Task: estimate the r2SCAN meta-GGA result for hexagonal CaP (calcium monophosphide) [P-62m].
Answer: average volume per atom 24.1 Å3/atom

Q: What does r2SCAN meta-GGA give for orthorhombic Pb2CoNpO8 [Cmmm]?
A: The average volume per atom is 13.4 Å3/atom.

As measured, SrB2O4 (Pbcn) has a volume of 12.26 Å³/atom (293 K, diffraction).
Q: What does r2SCAN meta-GGA give for orthorhombic SrB2O4 (strontium metaborate) [Pbcn]?
A: The average volume per atom is 12.3 Å3/atom.

Task: estimate the r2SCAN+U result for cubic PbNpF6 [Fm-3m].
Answer: average volume per atom 24.7 Å3/atom

Q: What does r2SCAN+U give for tetragonal CaMgMnCl6 [P4_2nm]?
A: The average volume per atom is 24.3 Å3/atom.

Q: What does r2SCAN meta-GGA give for tetragonal Ca2Pt3AgZn4 [P-4m2]?
A: The average volume per atom is 18.7 Å3/atom.

Task: estimate the r2SCAN meta-GGA result for rhombohedral LaNi2Cu [R-3m].
Answer: average volume per atom 17.5 Å3/atom

Q: What does r2SCAN+rVV10 give for orthorhombic Ta4BTe4 [Pbam]?
A: The average volume per atom is 24.8 Å3/atom.

Task: estimate the r2SCAN meta-GGA result for orthorhombic GdAsO [Imm2].
Answer: average volume per atom 19.1 Å3/atom

Task: estimate the r2SCAN meta-GGA result for Ra2EuRhO6 [Fm-3m].
Answer: average volume per atom 15.3 Å3/atom

Q: What does r2SCAN meta-GGA give for monoclinic Ca2PtGa [P2_1/m]?
A: The average volume per atom is 24.9 Å3/atom.

Q: What does r2SCAN meta-GGA give for orthorhombic FeCo6Ni5 [Immm]?
A: The average volume per atom is 10.8 Å3/atom.

Task: estimate the r2SCAN meta-GGA result for MgPdAgAl [F-43m].
Answer: average volume per atom 15.8 Å3/atom

Q: What does r2SCAN meta-GGA give for tetragonal HfZrPdAu [P4mm]?
A: The average volume per atom is 19.0 Å3/atom.

Measurements on Zn (P63/mmc) find a volume of 15.21 Å³/atom (diffraction).
Task: estimate the r2SCAN meta-GGA result for hcp zinc metal [P6_3/mmc].
Answer: average volume per atom 14.3 Å3/atom

Experiment gives SmCd (Pm-3m) a volume of 26.81 Å³/atom (diffraction).
Task: estimate the r2SCAN meta-GGA result for CsCl-type SmCd [Pm-3m].
Answer: average volume per atom 27.3 Å3/atom